| Compound | Symmetry | System | Functional | Remark | Result | experimental value |
|---|---|---|---|---|---|---|
| HfSe₄W | P-3m1 | - | optB88-vdW | - | volume 24 Å³/atom | - |
| AlBa₃GeSn₂ | Imm2 | - | HSE06 | - | density of states within about 0.2 eV of the Fermi level 0.441 states/eV per atom | - |
| CsInTe₂ | Ama2 | - | WC | - | calculated smallest direct gap 1.575 eV | - |
| La₂O₆PbSr | R-3 | - | r²SCAN | - | onset of strong absorption (10 per μm) 3.579 eV; reflectance at 589 nm 13.57 %; refractive index at 589 nm 2.167; extinction coefficient at 589 nm 0.000; refractive index at 193 nm 2.385; extinction coefficient at 193 nm 1.571 | - |
| CsKLiSb | P2₁/m | - | PET-MAD-S 1.6+D3(BJ) (machine-learned potential) | - | bulk modulus 14 GPa | - |
| SrCd6As2 | P4/mmm | at 3 GPa | PBEsol | doubtful | density of states within about 0.2 eV of the Fermi level 0.371 states/eV per atom | - |
| BiO₆Sc₃ | R-3 | - | PBEsol | - | mean electron effective mass 1.48 m_e | - |
| CdNiPt₄ | P4/mmm | - | HSEsol | doubtful | spin polarisation near the Fermi level -19.28 % | - |
| niobium monosulfide (NbS) | P-6m2 | uniaxial [1-100] strain of +1.5% | SCAN+rVV10 | - | volume 16 Å³/atom | unstrained NbS (P-6m2): volume 15.55 Å³/atom (diffraction) |
| CuNi₂PdSn₄ | P-3m1 | - | HSE06 | - | density of states within about 0.2 eV of the Fermi level 0.311 states/eV per atom | - |
| W2Mo2CrN5 | P-6m2 | P3m1 order with 18% unlike pairs | PBEsol+DMFT | - | largest lasting moment of a d shell in the paramagnet 1.360 μB; largest instantaneous moment of a d shell 2.370 μB; mass enhancement of the quasiparticles 1.649 | - |
| NbPt₆W | P4/mmm | - | MACE-MPA-0 (machine-learned potential) | - | bulk modulus 257 GPa | - |
| SiSrZn | P-6m2 | - | r²SCAN | - | elastic constant C13 19.62 GPa; elastic constant C33 95.17 GPa; elastic constant C44 32.51 GPa; Poisson's ratio (Hill average) 0.197; longitudinal speed of sound in a polycrystal 5.140 km/s; transverse speed of sound in a polycrystal 3.158 km/s | - |
| C₈NbSi₇ | P3m1 | - | r²SCAN | - | density 3.705 g/cm³; mean distance to the nearest neighbour 1.901 Å; lattice constant a 3.105 Å; lattice constant c 20.70 Å; mean distance from the Nb site to its 4 nearest neighbours 2.071 Å | - |
| As₄BiLa₅ | I4/mmm | uniaxial [110] strain of -3% | v2-sregTM | - | reflectance at 589 nm 33.94 %; refractive index at 589 nm 3.092; extinction coefficient at 589 nm 1.407; extinction coefficient at 193 nm 2.136 | - |
| CdHfNi₄ | F-43m | - | r²SCAN | - | density 11.07 g/cm³; mean distance to the nearest neighbour 2.540 Å; lattice constant a 6.807 Å; mean distance from the Cd site to its 16 nearest neighbours 2.853 Å | - |